DFT results

In5Sn (C2/m), +1.5% biaxial strain in the (010) plane, other dimensions held
functional: DFT-PBEsol
calculated bandgap: 0.00 eV

NbVO5 (Pmn21), -3% uniaxial strain along [010]
functional: DFT (r2SCAN)
calculated bandgap: 1.87 eV

SiC₃ (Imm2), ε_[100] = +1%, uniaxial
functional: Tersoff (force field)
remark: doubtful: it relaxed to a cell whose proportions differ from the given one's by over 8%
average volume per atom: 8.4 A^3/atom

ordered Mg₀.₂₅Hg₀.₇₅S₀.₇₅Se₀.₂₅ (Pm), +2% biaxial strain parallel to (001)
functional: DFT-PBE
strain energy: 4.513 meV per atom
average in-plane stress (tensile positive): 1.371 GPa

MnPS3, sheet, +1.5% biaxial strain in its plane
functional: DFT-PBE
magnetization M: 1.00 μB/atom

tetragonal BaFe₂As₂ (I4/mmm), -0.75% biaxial strain parallel to (110)
functional: DFT-PBE
remark: doubtful
unit-cell parameter a: 3.965 angstrom
cell length c: 12.53 angstrom
theoretical density: 6.725 g/cm3
mean nearest-neighbor separation: 2.532 angstrom
smallest first-neighbour distance of arsenic: 2.317 angstrom
maximum first-shell bond length around arsenic: 2.317 angstrom
experiment: unstrained BaFe2As2 (I4/mmm): a = 3.963, c = 13.022 Å (powder XRD)

SnNbMoSe6 (P3m1)
functional: DFT (r2SCAN)
near-Fermi-level density of states (DOS, window half-width ≈ 0.2 eV): 0.393 states/eV per atom

RbCdClI₂ (P4/mmm), external pressure of 4 GPa
functional: MACE-MPA-0+D3(BJ) (machine-learned potential)
average volume per atom: 32.6 A^3/atom

ordered Hf₀.₇₅Ti₀.₂₅O₂ (P4̄m2)
functional: DFT-PBE
remark: doubtful: it includes the strain energy of another functional's geometry
ΔH_f: -3.38 eV per atom

Tl2CsScF6 (I4/m)
functional: DFT (r2SCAN)
remark: doubtful
harmonic average of the effective mass of holes over crystal directions: 1.522 m_e

ordered In₀.₈Al₀.₂As (R3m)
functional: PET-MAD-S 1.6 (machine-learned potential)
average volume per atom: 27.3 A^3/atom

Hf2Ta3C5 (R-3m), +1% uniaxial strain along [1-100]
functional: DFT-PBEsol
average Poisson strain: -0.215 %

K₄AlTaCl₁₂ (R3̄m), +2.4% biaxial strain parallel to (101̄0)
functional: DFT-PBEsol
strain perpendicular to the (101̄0) plane: -1.280 %

TaSiC₂ (P3m1)
functional: DFT-PBEsol
ΔH_f: 0.10 eV per atom

MoTaS₂Te₂ (P6̄m2)
functional: PBE+D3(BJ)
near-Fermi-level density of states (DOS, window half-width ≈ 0.2 eV): 0.592 states/eV per atom

ordered Ga₀.₅Al₀.₅Sb₀.₂₅As₀.₇₅ (Fmm2), external pressure of 4 GPa
functional: HSE06@PBE
calculated bandgap: 1.42 eV

CuInSSe (Pmm2), ε_[100] = -1.5%, uniaxial
functional: DFT-PBEsol
remark: doubtful: the gap is so narrow that the bands may be crossed or inverted
calculated minimum direct band gap: 0.018 eV
experiment: unstrained CuInSSe (alloy, I-42d): band gap 1.2 eV

Er₂V₁₇B₃ (R3̄m)
functional: DFT-PBE
average volume per atom: 14.5 A^3/atom

Cd₆HgSeTe₆ (Cm)
functional: DFT (r2SCAN)
average distance from the Hg site to its 4 nearest neighbors: 2.838 angstrom

ordered InAs₀.₅Sb₀.₅ (P4̄m2)
functional: vdW-DF
ΔH_f: 0.06 eV per atom

Mg₄CdZnO₆ (P2/m)
functional: PET-OMat-S (machine-learned potential)
lowest zone-centre optic mode frequency (negative when imaginary): 101.0 cm⁻¹

Ba₂SnO₄ (Pnma)
functional: PBE0@PBE
calculated minimum direct band gap: 5.270 eV

ordered Hf₀.₅Zr₀.₅GeO₄ (I4̄), ε_[110] = +1%, uniaxial
functional: DFT-PBE
remark: doubtful
average electron effective mass: 0.80 m_e

hexagonal close-packed Y
functional: DFT-PBEsol
near-Fermi-level density of states (DOS, window half-width ≈ 0.2 eV): 1.943 states/eV per atom
average Fermi velocity: 2.592 10⁵ m/s

ordered Sn₀.₅Ge₀.₂₅Si₀.₂₅O₂ (Cmm2)
functional: MACE-MPA-0 (machine-learned potential)
remark: without LO-TO splitting
maximum zone-center phonon frequency (no LO-TO splitting): 800 cm⁻¹

Zn₂In₂O₅ (P6₃/mmc), +2% biaxial strain parallel to (0001)
functional: DFT-PBEsol
strain energy: 8.630 meV per atom
average in-plane stress (tensile positive): 5.352 GPa

Li₄Ag₂ZnGe (R3m), ε_[0001] = +0.75%, uniaxial
functional: DFT-PBEsol
average Poisson strain: -0.152 %

Ni₂Cu₃Al₃ (C2/m)
functional: DFT-PBEsol
average volume per atom: 12.3 A^3/atom

Zr₃Se₂S₄ (P1̄)
functional: DFT (LDA)
calculated bandgap: 0.53 eV

Ba₂LaTaO₆ (Fm3̄m)
functional: DFT-PBE
average volume per atom: 16.7 A^3/atom

P₂Se₃, free-standing 2D crystal
functional: HSEsol
calculated bandgap: 2.62 eV

TaNb₂P₃ (I4/mmm), external pressure of 8 GPa
functional: DFT-PBEsol
average volume per atom: 15.2 A^3/atom